| Compound | Symmetry | Case | Theory | Remark | Formation energy [eV/atom] | expt. |
|---|---|---|---|---|---|---|
| Pr2Te4O11 | C2/c | - | r2SCAN+D3 | - | -2.0 | - |
| cubic Laves phase yttrium dialuminide | - | - | DFT-PBEsol | - | -0.6 | formation enthalpy -160 kJ/mol (give or take 0.026, at 298 K, by high-temperature Calvet calorimetry) |
| MnPd | Pm-3m | - | LAK | - | -0.5 | - |
| Na2SiO3 | Cmc21 | - | revTPSS | - | -2.4 | formation enthalpy -1554.9 kJ/mol, or -2.6859 eV/atom (298 K) |
| Heusler Pd2HfAl | Fm-3m | - | r2SCAN-L | - | -0.8 | - |
| Na3Li(SO4)2·6H2O | R3c | - | rev-vdW-DF2 | - | -1.4 | - |
| O5 S2 Sm2 Ti2 | I4/mmm | - | optB88-vdW | - | -3.1 | - |
| LiZnP | F-43m | - | r2SCAN+D3 | - | -0.7 | - |
| tetragonal CsAuBr3 perovskite | - | - | r2SCAN+rVV10, corrected for spin-orbit coupling | - | -1.0 | - |
| dwornikite (NiSO4·H2O) | - | - | BEEF-vdW | - | -1.1 | - |
| B20 RuGe | - | - | BLYP | - | -0.1 | - |
| Gd1 H2 N1 O5 | P21 | - | optB88-vdW | - | -1.6 | - |
| perovskite potassium trifluoronickelate | - | - | B3LYP | - | -2.8 | - |
| L10 TiRh | - | - | vdW-DF-cx | - | -0.7 | TiRh (phase not stated): formation enthalpy -143 kJ/mol (calorimetry at 1400 K, high-temperature mixing calorimetry) |
| alpha-VIr | Cmmm | - | RPBE | - | -0.5 | - |
| L12 PdCu3 | Pm-3m | single point on the r2SCAN geometry | RPA | - | -0.1 | - |
| CeNi2Al3 | P6/mmm | - | optB86b-vdW | - | -0.6 | - |
| chalcopyrite zinc tin diphosphide | I-42d | - | vdW-DF2 | - | -0.2 | formation enthalpy -86.6 kJ/mol |
| wurtzite-stannite Cu2CdGeS4 | Pmn21 | - | DFT-PBE | - | -0.4 | - |
| FeI2 | P-3m1 | - | revPBE+D3 | D3 may have made this false | -0.2 | formation enthalpy -24.2 kcal/mol (298 K) |
| Cs2 O12 Te1 W3 | P63 | - | HSEsol | - | -2.1 | - |
| Bi1 Cs1 Ge1 S4 | P21/c | - | B3LYP | - | -0.7 | - |
| molybdenum(V) fluoride | C2/m | - | r2SCAN0 | - | -2.7 | formation enthalpy -1387.4 kJ/mol (monoclinic, 298 K) |
| 1T-titanium(IV) selenide | - | - | rev-vdW-DF2 | - | -1.1 | - |